* scrutinyite (PbO2), at 2 GPa: r2SCAN atomic volume 13.6 A^3/atom [measured: PbO2 (Pbcn) at ambient pressure: volume = 13.49 Å³/atom (diffraction)]
* TlSe-type In0.5Ga0.5Se (#140), at 0.5 GPa: N12 atomic volume 24.7 A^3/atom